## Ta<sub>2</sub>AlW<sub>6</sub>Ti<sub>3</sub> in No. 44
DFT (PBEsol) results
volume: 16.0 Å^3/atom

## Sr2PtCu in R3m
HSE06 hybrid DFT results
volume: 32.7 Å^3/atom

## BeCd<sub>3</sub>Se<sub>2</sub>Te<sub>2</sub> in No. 5
r2SCAN meta-GGA results
volume: 28.3 Å^3/atom

## ScRhPt₂ in #123, -1% uniaxial strain along [100]
revTPSS results
volume: 15.2 Å^3/atom

## Li2AgCu2 in I4/mmm
HSE06 hybrid DFT results
volume: 14.0 Å^3/atom

## Sb<sub>4</sub>Se<sub>4</sub>TeS in No. 10, -1% biaxial strain in the (001) plane
MACE-MPA-0+D3(BJ) (machine-learned potential) results
volume: 26.4 Å^3/atom

## Ge<sub>3</sub>Si<sub>7</sub> in No. 160, +1.5% biaxial strain in the (0001) plane
MACE-MPA-0 (machine-learned potential) results
volume: 21.7 Å^3/atom

## In<sub>2</sub>BiP in No. 115
PET-OMAD-S (machine-learned potential) results
volume: 31.1 Å^3/atom

## Cs<sub>2</sub>NaLiZn<sub>2</sub>Se<sub>4</sub> in No. 21
HSE06 hybrid DFT results
volume: 27.7 Å^3/atom

## CaYPt2 in Fm-3m
DFT (PBEsol) results
volume: 20.2 Å^3/atom

## D022 NbGa<sub>3</sub>, -0.8% uniaxial strain along [001]
HSE06 hybrid DFT results
volume: 15.6 Å^3/atom
measured: unstrained NbGa3 (I4/mmm): volume = 15.65 Å³/atom (293 K, diffraction)

## LaYIr<sub>2</sub>B<sub>2</sub>N<sub>2</sub> in No. 99
r2SCAN meta-GGA results
volume: 13.6 Å^3/atom

## KAlO<sub>2</sub> in No. 33
DFT-LDA results
volume: 14.0 Å^3/atom
measured: KAlO2 (Pbca): volume = 14.35 Å³/atom (diffraction)

## FeTaF6 in Fm-3m
r2SCAN meta-GGA results
volume: 16.2 Å^3/atom

## LaSF in R-3m
r2SCAN meta-GGA results
volume: 23.3 Å^3/atom
measured: LaSF (P4/nmm): volume = 18.96 Å³/atom (diffraction)

## B<sub>3</sub>AlP<sub>3</sub>As in No. 38
DFT (PBEsol) results
volume: 14.2 Å^3/atom